First-principles data

tetragonal rubidium thallium fluoride (Rb4TlF5) in I4 by WC -> calculated smallest direct gap 4.568 eV
wurtzite H4NF, at 6 GPa by DFT-LDA -> volume 7.6 Å³/atom; vs measured: H4NF (P63mc) at ambient pressure: volume = 10.17 Å³/atom (diffraction)
monoclinic Mg2Ge2PBiAs2 in C2 by r²SCAN -> volume 26.0 Å³/atom
triclinic TiSe2Cl2 in P-1, at the lattice parameters of ZrSe2Cl2 by HISS+SOC -> calculated band gap 2.19 eV
orthorhombic Y3SbSe2 in Immm, at the lattice parameters of Y3SbTe2 by GGA-PBEsol -> density of states within about 0.2 eV of the Fermi level 0.511 states/eV per atom
orthorhombic B4PAsSb2 in Amm2, ε_biax = +0.75% in the (010) plane by HSE -> calculated band gap 1.28 eV
BeIn2SiN4 in I-42m by GGA-PBEsol -> hole mass (harmonic mean over directions) 0.385 m_e, shear modulus (Hill average) 84.87 GPa, Young's modulus (Hill average) 218.2 GPa, elastic constant C11 238.7 GPa, elastic constant C12 123.7 GPa
rhombohedral MnCo4Ga3 intermetallic in R-3m by SevenNet-0 (machine-learned potential) -> elastic constant C44 49.05 GPa, Poisson's ratio (Hill average) 0.358, longitudinal speed of sound in a polycrystal 5.468 km/s, transverse speed of sound in a polycrystal 2.569 km/s, elastic Debye temperature 377.8 K
Ca3BeN2O in P4/mmm by AM05 (remark: doubtful: it includes the strain energy of another functional's geometry) -> formation energy -1.50 eV/atom
MgZrZn in P4/nmm by HSE -> formation energy -0.13 eV/atom
cubic NiSn2 intermetallic in Fm-3m by r²SCAN (remark: doubtful: the k-mesh, or the interpolation on it, may be too coarse) -> density of states within about 0.4 eV of the Fermi level 0.425 states/eV per atom
fluorite-type PtAl2 by GGA-PBEsol -> volume 17.1 Å³/atom; vs measured: volume = 17.20 Å³/atom (diffraction)